{"formula": "MnAg5In2", "sg": "#25", "case": "(001)-oriented surface, slab: large", "xc": "RPBE", "RPBE ΔE_ads(*H) [eV]": 0.11}
{"formula": "ScBC", "sg": "#194", "case": "(10-13)-oriented surface", "xc": "r²SCAN", "electron work function [eV]": 3.42}
{"formula": "Rh2FeGa", "sg": "#4", "xc": "r²SCAN", "D_calc [g/cm^3]": 9.95, "energy above the convex hull of competing phases [meV per atom]": 185, "atomisation energy per atom [eV/atom]": 4.96, "DOS at E_F [per eV per atom]": 0.49}
{"formula": "Zn2InCl5", "sg": "#227", "case": "(310)-oriented surface", "xc": "r2SCAN+rVV10", "E_surf [J m⁻²]": 0.23}
{"formula": "CaBe2N2", "sg": "#140", "observed": "volume 10.64 Å³/atom (diffraction)", "xc": "r²SCAN", "V/N [A^3/atom]": 10.5}
{"formula": "LuMoN3", "sg": "#15", "xc": "HSE", "computed smallest direct band-gap energy E_g,dir [eV]": 2.90, "computed band gap including spin-orbit coupling [eV]": 2.71}
{"formula": "Co2HgAs2", "sg": "#139", "xc": "r²SCAN", "bulk modulus B [GPa]": 26}
{"formula": "Zr3Ni", "sg": "#121", "xc": "r²SCAN", "remark": "the magnetic order is undecided", "net magnetization [Bohr magnetons per atom]": 0.04}
{"formula": "Hf3Sn2N2", "sg": "P-3m1", "xc": "r²SCAN", "net magnetization [Bohr magnetons per atom]": 0.05}
{"formula": "HgAl2SnS6", "sg": "P-4", "xc": "r2SCAN+rVV10", "D_calc [g/cm^3]": 4.01, "atomisation energy per atom [eV/atom]": 3.79}
{"formula": "Ti2CuHg2", "sg": "#139", "xc": "r2SCAN+rVV10, with faces that a learned potential relaxed and DFT didn't", "5 nm particle formation energy from slabs optimized with a machine learning potential rather than DFT [eV/atom]": 0.127}
{"formula": "Ba3Sr9Bi4I4Br8", "sg": "#123", "case": "H in an interstitial position", "xc": "the study of a defect (r2SCAN, against HSE06's band edges, with one trapped carrier's self-interaction removed)", "E_form (mid-gap Fermi level, growth conditions favoring the defect) [eV]": 1.01}